At the M06 level, greenockite (CdS) (+3% isotropic strain within the (0001) plane) shows a calculated direct gap Eg,dir of 2.505 eV. Experimentally, unstrained CdS (P63mc) has a band gap of 2.42 eV.
At the DD-PBE0 level, CdAgGaSe2S [P1, No. 1] shows a calculated direct gap Eg,dir of 1.016 eV.
At the DFT (r2SCAN) level, Ba2AlBiO6 [Fm-3m] shows a calculated direct gap Eg,dir of 0.267 eV.
According to OFR2, LiSO3F [C2/m, No. 12] (+1.5% isotropic strain within the (001) plane) has a calculated direct gap Eg,dir of 6.093 eV.
According to hybrid DFT (HSE06), Mg7CdO8 [Pmmm, No. 47] (at the lattice parameters of Mg7ZnO8) has a calculated direct gap Eg,dir of 5.689 eV.
According to SOGGA11-X, Pb4S2SeTe [R3m, No. 160] has a calculated direct gap Eg,dir of 2.130 eV.
According to DFT (LDA), CdSiP2 [I-42d, No. 122] (-1% isotropic strain within the (001) plane) has a calculated direct gap Eg,dir of 1.337 eV. Experiment gives unstrained CdSiP2 (chalcopyrite, I-42d) a smallest direct gap of 2.71 eV (90 K, thermoreflectance).
At the DD-r²SCANH+SOC level, InBiS3 [Cmc21, No. 36] shows a calculated direct gap Eg,dir of 2.213 eV. As measured, InBiS3 (Pnma) has a band gap of 1.3 eV (film, 500 nm, optical absorption).
At the DD-r²SCANH level, alpha-AgGaO2 (uniaxial [11-20] strain of +2%) shows a calculated direct gap Eg,dir of 3.879 eV. As measured, unstrained AgGaO2 (β, cristobalite structure, Pna21) has a band gap of 2.18 eV.
According to hybrid DFT (HSE06), AgZn2GaSe4 [I-42m, No. 121] has a calculated direct gap Eg,dir of 1.782 eV.
According to PBEsol+D3(BJ), CaZnAsH [R-3m] has a calculated direct gap Eg,dir of 1.952 eV.
At the B1WC level, chalcopyrite CdGeAs2 [I-42d] (-3% uniaxial strain along [110]) shows a calculated direct gap Eg,dir of 0.547 eV. Experimentally, unstrained CdGeAs2 (I-42d) has a band gap of 0.57 eV.